DFT-r2SCAN predicts that monoclinic La2ScAlO6 in P2_1/c has a calculated Eg (direct) of 4.85 eV.
DFT-HSE06 gives rhombohedral KLuO2 in R-3m a calculated Eg (direct) of 5.43 eV.
DFT-PBE predicts that RbNiIO6 in P312 has a calculated Eg (direct) of 1.21 eV.
DFT-HSE06 predicts that orthorhombic Li2AuBr3 in C222 has a calculated Eg (direct) of 3.21 eV and a density of 4.45 g/cm^3.
DFT-HSE06 predicts that LiAg3HfSe4 in P-43m has a calculated Eg (direct) of 2.54 eV.
DFT-HSE06 gives tetragonal Li2BaSb2 in I4/mmm a calculated Eg (direct) of 0.83 eV.
r2SCAN+U gives tetragonal K4ScCr2F12 in I4_1 a calculated Eg (direct) of 1.86 eV.
DFT-HSE06 predicts that tetragonal AgAuF4 in P4/mcc has a calculated Eg (direct) of 2.63 eV.
r2SCAN+U predicts that tetragonal Ba2BiCoO6 in I4/mmm has a calculated Eg (direct) of 0.78 eV.
DFT-HSE06 predicts that RbSc2SbSe5 in P21/m has a calculated Eg (direct) of 1.91 eV.
DFT-r2SCAN predicts that cubic K4CaU3O12 in Im-3m has a calculated Eg (direct) of 2.47 eV.
r2SCAN+rVV10 predicts that RhO(OH) in Fdd2 has a calculated Eg (direct) of 1.70 eV.
DFT-HSE06 predicts that trigonal Al2HfS4 in P3m1 has a calculated Eg (direct) of 2.15 eV.
DFT-PBE predicts that MgAgAs-type ErNiSb (remark: 4f levels left out) has a calculated Eg (direct) of 1.15 eV.
DFT-r2SCAN predicts that TaVO5 in P4/nmm has a calculated Eg (direct) of 2.29 eV.
HSE06+D3 gives monoclinic (C2H10N2)(Br2)Br2 in C2/c a calculated Eg (direct) of 3.57 eV and a density of 2.74 g/cm^3.
DFT-r2SCAN gives EuHf(BO3)2 in R-3 a calculated Eg (direct) of 1.20 eV.
Measurements on Ag2CdGeS4 (Pna21) find a band gap of 2.32 eV (UV/vis/NIR diffuse reflectance). DFT-HSE06 gives wurtz-stannite Ag2CdGeS4 a calculated Eg (direct) of 1.76 eV.
DFT-HSE06 gives trigonal RbAu3Se2 in P-3m1 a calculated Eg (direct) of 2.69 eV.
DFT-HSE06 predicts that tetragonal CsCuCdTe2 in I-4m2 has a calculated Eg (direct) of 2.05 eV.
DFT-HSE06 gives K2NiF4-type Rb2MgF4 a calculated Eg (direct) of 8.74 eV.
DFT-r2SCAN predicts that orthorhombic Ca2FeAlO5 in Ima2 has a calculated Eg (direct) of 2.14 eV.
DFT-r2SCAN gives monoclinic LiCrGe2O6 in C2/c a calculated Eg (direct) of 2.77 eV.
DFT-HSE06 predicts that tetragonal FeSbO4 in I4_1md has a calculated Eg (direct) of 3.06 eV.